We ran PET-MAD-S 1.6 (machine-learned potential) on Cd3MgSe3Te3Zn2 (Cm) and found that its mean atomic volume is 29.4 Å3/atom.
When CaZrO3 (calcium zirconate) (R3c) is calculated with DFT (LDA), the mean atomic volume is 12.7 Å3/atom. As measured, CaZrO3 (Pm-3m) has a volume of 12.99 Å³/atom (diffraction).
We ran DFT (LDA) on wurtzite gallium nitride and found that its mean atomic volume is 11.5 Å3/atom. Experiment gives GaN (P63mc) a volume of 11.52 Å³/atom (diffraction).
When β-tungsten is calculated with DFT (LDA), the mean atomic volume is 15.7 Å3/atom. As measured, W (Pm-3n) has a volume of 16.42 Å³/atom (diffraction).
When the yttrium indium selenide YInSe3 (P2_1/m) is calculated with DFT (r2SCAN), the mean atomic volume is 31.0 Å3/atom.
We ran PET-OMat-S (machine-learned potential) on intermetallic IrRh5Ni3 (P31m) and found that its mean atomic volume is 13.2 Å3/atom.
When Hg5S4Te (R3m) is calculated with vdW-DF2, the mean atomic volume is 31.9 Å3/atom.
When AuPbSb (F-43m) is calculated with DFT (LDA), the mean atomic volume is 25.9 Å3/atom.
We ran r2SCAN+D3(BJ) on LiAlS2 (lithium aluminum disulfide) (P-3m1) and found that its mean atomic volume is 15.6 Å3/atom.
We ran rSCAN on the yttrium platinum phosphide YPt3P (P4mm) and found that its mean atomic volume is 17.4 Å3/atom.
We ran HSE06+D3(BJ) on CoAsO4 (C2/m) (at 4 GPa) and found that its mean atomic volume is 9.5 Å3/atom.
We ran HSEsol on ZrNiAl-type AlPdY and found that its mean atomic volume is 19.4 Å3/atom.
When intermetallic V5Pt (Cmmm) is calculated with r2SCAN+rVV10, the mean atomic volume is 13.3 Å3/atom.
When BrCsF2 (R-3m) (-1.5% equibiaxial strain in (0001)) is calculated with MS0, the mean atomic volume is 23.9 Å3/atom.
When CsH2IS (Pmma) is calculated with DFT (r2SCAN), the mean atomic volume is 35.3 Å3/atom.
When the lanthanum nickel zinc silicide La2NiZnSi2 (Pmm2) is calculated with PET-OMat-S (machine-learned potential), the mean atomic volume is 21.6 Å3/atom.